Calculated properties

GGA-PBEsol gives smithsonite (ZnCO3) in R-3c a CBM effective mass of 0.68 m_e.

GLLB-SC gives strontium zirconium oxide (SrZrO3) in Amm2 a CBM effective mass of 0.80 m_e.

GGA-PBEsol predicts that Sn3Ge3N8 in Pm has a CBM effective mass of 0.16 m_e.

GGA-PBE predicts that Zn4Te3S in P-43m (-2.4% biaxial strain in the (001) plane, other dimensions held) has a CBM effective mass of 0.25 m_e.

revTPSS gives a two-dimensional crystal of W3MoS7Te (-1.2% biaxial strain in its plane) a CBM effective mass of 0.44 m_e.

GGA-PBE predicts that wurtz-stannite Li2CdSnS4 (+1.5% biaxial strain in the (010) plane) has a CBM effective mass of 0.27 m_e.

GGA-PBE predicts that magnesium zinc oxide (Mg3ZnO4) in Pmmm (+1.12% shear strain between [001] and [100]) has a CBM effective mass of 0.30 m_e.

rev-vdW-DF2 predicts that bismuth chloride (BiCl) in C2/m has a CBM effective mass of 0.15 m_e.

r²SCAN predicts that bixbyite In2O3 (-1% biaxial strain in the (001) plane) has a CBM effective mass of 0.20 m_e. In the lab, unstrained In2O3 (Ia-3) shows an electron mass of 0.3 m_e (crystalline).

GGA-PBEsol predicts that half-Heusler ZrNiGe in F-43m has a CBM effective mass of 0.65 m_e.

GGA-PBEsol predicts that GeSi2N4 in Pm (-3.6% biaxial strain in the (100) plane) (remark: doubtful) has a CBM effective mass of 0.87 m_e.

PBE+D3(BJ)+SOC gives sodium copper magnesium telluride (NaCuMgTe2) in P-4m2 a CBM effective mass of 0.12 m_e.

PBE+D3 gives SnGe3O8 in Cmmm (-2.4% uniaxial strain along [010]) a CBM effective mass of 0.21 m_e.

GGA-PBE predicts that SnGeS4 in I-4 (+2.4% uniaxial strain along [100], other dimensions held) has a CBM effective mass of 0.39 m_e.

LDA+U predicts that lead titanium tin oxide (Pb2TiSnO6) in I4/m has a CBM effective mass of 0.33 m_e.

GGA-PBEsol gives Y2HfTiO7 in Cm (remark: doubtful) a CBM effective mass of 4.78 m_e.

MS2 gives scandium indium gallium oxide (Sc2InGaO6) in R3 a CBM effective mass of 0.41 m_e.

LDA gives SnPbGe2Se4 in Pm (+1.5% biaxial strain in the (001) plane) a CBM effective mass of 0.26 m_e.

GFN1-xTB (tight binding) gives zinc-blende CuCl in F-43m a CBM effective mass of 0.41 m_e. As measured, CuCl (F-43m) has an electron mass of 0.5 m_e (quoted handbook value).

RPBE predicts that lanthanum yttrium gallium oxide (LaYGa2O6) in P4/mmm has a CBM effective mass of 0.63 m_e.

GGA-PBE gives Si2N2O in Cmc21 (-3% biaxial strain in the (010) plane) a CBM effective mass of 0.46 m_e.

mBJ predicts that Na2CO3 in C2/m has a CBM effective mass of 3.81 m_e.

GGA-PBEsol gives SiO2 in Ama2 (-2% biaxial strain in the (100) plane) a CBM effective mass of 0.55 m_e. Experimentally, SiO2 (amorphous) has an electron mass of 0.5 m_e (film, tunnelling effective mass, thermally grown thin oxide, Fowler-Nordheim tunnelling).

GLLB-SC predicts that ZrSiC2 in P3m1 has a CBM effective mass of 0.61 m_e.

GLLB-SC predicts that Pb3HfZrTiO9 in P3m1 (+2% biaxial strain in the (0001) plane, other dimensions held) has a CBM effective mass of 0.69 m_e.

GGA-PBEsol gives magnesium zinc oxide (Mg6ZnO7) in C2/m (-0.5% biaxial strain in the (100) plane) a CBM effective mass of 0.34 m_e.

GGA-PBEsol predicts that gallium aluminum nitride (GaAlN2) in P3m1 has a CBM effective mass of 0.22 m_e.

PBE+D3(BJ) gives In2Ga2SSe3 in P3m1 (+2% biaxial strain in the (0001) plane, other dimensions held) a CBM effective mass of 0.10 m_e.

GGA-PBEsol gives ZrO2 in Pca21 (remark: doubtful) a CBM effective mass of 1.92 m_e.

SCAN gives indium tungsten oxide (In6WO12) in R-3 a CBM effective mass of 0.26 m_e.

GFN1-xTB (tight binding) gives WSSe in Cm (-0.8% biaxial strain in the (100) plane) (remark: doubtful) a CBM effective mass of 0.61 m_e.

PBE+D3(BJ) gives SeO2 in Pmc21 (+2% biaxial strain in the (001) plane, other dimensions held) a CBM effective mass of 0.97 m_e.